Calculated properties

* D022 TiAl3 in I4/mmm: GGA-PBEsol elastic constant C13 48.83 GPa, elastic constant C33 227.2 GPa, elastic constant C44 98.19 GPa, Poisson's ratio (Hill average) 0.176, longitudinal speed of sound in a polycrystal 8.261 km/s, transverse speed of sound in a polycrystal 5.180 km/s [experiment: C13 = 45.5 GPa (tetragonal, single crystal), C33 = 217.5 GPa (tetragonal, single crystal), C44 = 92 GPa (tetragonal, single crystal), Poisson's ratio = 0.16 (single crystal)]
* NaTl-type LiZn: optB86b-vdW bulk modulus 44 GPa
* half-Heusler ZrCoAs: PET-OMat-S (machine-learned potential) bulk modulus 133 GPa
* orthorhombic Si1 Sr1 in Cmcm, orthorhombic: r2SCAN meta-GGA density of states within about 0.2 eV of the Fermi level 0.295 states/eV per atom, Drude plasma energy (mean over directions) 2.268 eV, resistivity times mean free path, ρλ (mean over directions) 45.81 10⁻¹⁶ Ω m²
* tetragonal La1 Ru2 Si2 in I4/mmm, tetragonal: GGA-PBE density of states within about 0.2 eV of the Fermi level 0.445 states/eV per atom
* Be2C in Fm-3m, +0.8% uniaxial strain along [111]: GGA-PBEsol shear modulus (Hill average) 234.9 GPa, Young's modulus (Hill average) 508.3 GPa, energy relative to the unstrained cell 0.440 meV/atom, uniaxial stress, positive in tension 3.666 GPa, Poisson's ratio (Hill average) 0.082 [experiment: unstrained Be2C (CaF2 type, Fm-3m): Young's modulus = 314.4 GPa; unstrained Be2C (Fm-3m): Poisson's ratio = 0.1 (ceramic, 298 K, hot pressed, 92% dense, 90-96% pure)]
* cubic Rh1 Ru3 in Pm-3m, cubic: SCAN volume 13.2 Å³ per atom
* rock-salt ScSb in Fm-3m: r2SCAN meta-GGA volume 25.4 Å³ per atom [experiment: volume = 25.14 Å³/atom (diffraction)]
* trigonal Ca1 Mg2 Sb2 in P-3m1, trigonal: GGA-PBEsol lowest optical phonon at the zone centre (negative if imaginary) 77.59 cm⁻¹, mean lattice thermal conductivity at 300 K 4.928 W/(m K), lattice thermal conductivity across the c axis at 300 K 4.933 W/(m K), lattice thermal conductivity along the c axis at 300 K 4.920 W/(m K), mean lattice thermal conductivity at 300 K with a single isotope of each element 4.983 W/(m K) [experiment: thermal conductivity = 4.55 W/(m K) (polycrystal, 295 K, laser flash)]
* AlBN2 in P-4m2, +1% biaxial strain in the (110) plane: GGA-PBEsol lattice constant a 2.797 Å, lattice constant c 4.170 Å, density 3.351 g/cm³, mean distance to the nearest neighbour 1.699 Å, shortest distance from Al to its first shell of neighbours 1.851 Å, longest distance from Al to its first shell of neighbours 1.851 Å
* rhombohedral Be1 Se1 Te1 Zn1 in R3m, rhombohedral, +2% uniaxial strain along [0001]: PBEsol on HSE06 bands + SOC electron mobility at 300 K (mean over directions) 809.8 cm²/(V s), electron mobility at 300 K (along the stress) 846.4 cm²/(V s), electron mobility at 300 K (across the stress, on average) 791.6 cm²/(V s), hole mobility at 300 K (mean over directions) 238.2 cm²/(V s), hole mobility at 300 K (along the stress) 84.52 cm²/(V s), hole mobility at 300 K (across the stress, on average) 315.1 cm²/(V s)
* hcp Zn: PBEsol+D3(BJ) volume 13.4 Å³ per atom [experiment: volume = 15.21 Å³/atom (diffraction)]